Ca3Sr [Pm-3m]
functional: optB88-vdW
longitudinal speed of sound in a polycrystal: 3.576 km/s
transverse speed of sound in a polycrystal: 1.899 km/s
elastic Debye temperature: 178.2 K

PdPtCu6 [No. 225]
functional: RPBE
density of states at the Fermi level: 0.413 states/eV per atom

SrGe6N8 [No. 44]
functional: GGA-PBE
hole mass (harmonic mean over directions): 1.317 m_e

MoReSe4, sheet
functional: r²SCAN
remark: doubtful: it includes the strain energy of another functional's geometry
formation energy: -0.45 eV per atom

Fe3Li3Se4 [No. 8], biaxially strained by -1.5% in the (001) plane
functional: GGA-PBEsol
magnetic moment: 0.32 μB per atom

AsInS2Te [Imm2], on the lattice of ScInS2Te
functional: GGA-PBE
mean distance to the nearest neighbour: 2.544 Å
mean distance from the As site to its 4 nearest neighbours: 2.580 Å

Ta6O13 [No. 12], biaxially strained by +2.4% in the (001) plane
functional: GGA-PBE
lattice constant a: 12.58 Å
lattice constant b: 4.160 Å
lattice constant c: 10.52 Å
density: 7.934 g/cm³
mean distance to the nearest neighbour: 1.964 Å
shortest distance from Ta to its first shell of neighbours: 1.823 Å

Rb2PbCl6 [Fm-3m]
functional: r²SCAN
bulk modulus: 14 GPa

h-MgO [P63/mmc], at 4 GPa
functional: SevenNet-0 (machine-learned potential)
volume: 11.0 Å³ per atom
experimental value: MgO (Fm-3m) at ambient pressure: volume = 9.31 Å³/atom (296 K, diffraction)

ordered BiIn0.5Ga0.5O3 [No. 187], in the Y2InGaO6 lattice
functional: HSE06@PBE
computed smallest direct gap: 3.249 eV

PbZn5STe5 [No. 156]
functional: r²SCAN
volume: 29.3 Å³ per atom

InRuSn4 [No. 140]
functional: GGA-PBEsol
elastic constant C33: 131.7 GPa
elastic constant C44: 11.89 GPa

ordered Sc0.5Al0.5N [No. 166]
functional: PW91
electron effective mass: 0.38 electron masses

LaAsP2 [No. 12], biaxially strained by +3% in the (010) plane
functional: r²SCAN
density of states within about 0.2 eV of the Fermi level: 0.449 states/eV per atom
energy relative to the unstrained cell: 15.24 meV/atom
mean in-plane stress, positive in tension: 3.718 GPa

Bi2RuFeO6 [No. 146], -1.6% [0001] uniaxial strain
functional: GGA-PBEsol
remark: doubtful
volume: 12.0 Å³ per atom

ordered CuCl0.5I0.5 [No. 99]
functional: GW (G0W0 from PBEsol)
computed band gap: 1.82 eV

WSSe [No. 164], +2% strain along [11-20], no Poisson relaxation
functional: PBE+D3(BJ)
remark: doubtful
electron effective mass: 0.55 electron masses

PbGaAlTe4 [I222]
functional: r²SCAN
remark: doubtful
computed smallest direct gap: 1.474 eV

HfTa2O6 [No. 139]
functional: GGA-PBEsol
volume: 10.3 Å³ per atom

In5AlN6 [P-4m2]
functional: PBE+D3(BJ)
remark: doubtful: it includes the strain energy of another functional's geometry
formation energy: -0.19 eV per atom

AlCu [No. 221], at 4 gigapascals
functional: optB86b-vdW
volume: 12.8 Å³ per atom
experimental value: AlCu (C2/m) at ambient pressure: volume = 14.03 Å³/atom (diffraction)

Sr2HfSnO6 [No. 225], at 4 gigapascals
functional: GGA-PBE
remark: without LO-TO splitting
highest zone-center phonon: 840 cm⁻¹

Ga4Al4N7As [No. 8]
functional: PET-OMat-S (machine-learned potential)
elastic Debye temperature: 613.2 K

Hf3Zr2Si4N [R3m]
functional: GGA-PBEsol
formation energy: -0.78 eV per atom

MgFeO3 [R-3], +2% biaxial strain in the (0001) plane, other dimensions held
functional: GGA-PBE
spin polarisation near the Fermi level: -100 %
largest spin moment on one atom: 1.631 μB
energy relative to the unstrained cell: 10.08 meV/atom
mean in-plane stress, positive in tension: 7.846 GPa

ordered GeHf0.5Ti0.5O3 [No. 107]
functional: GGA-PBEsol
volume: 13.0 Å³ per atom

Nb3WO8 [P2/m], -3% uniaxial strain along [010]
functional: GGA-PBEsol
volume: 11.3 Å³ per atom

Mg4FeIn [No. 63]
functional: GGA-PBE
formation energy: 0.14 eV per atom

La2AlNiO6 [No. 123], biaxially strained by -1% in the (001) plane
functional: r²SCAN
density of states within about 0.2 eV of the Fermi level: 0.116 states/eV per atom
spin polarisation near the Fermi level: -4.64 %

ordered Al0.75Ga0.25Sb [No. 215], at 3 gigapascals
functional: GLLB-SC
computed smallest direct gap: 1.119 eV

ordered W0.6Mo0.4 [No. 12], +2% biaxial strain in (010), no Poisson relaxation
functional: GGA-PBEsol
density of states within about 0.2 eV of the Fermi level: 0.537 states/eV per atom

PbTi2SnO6 [No. 99]
functional: LAK
hole mass (harmonic mean over directions): 0.588 m_e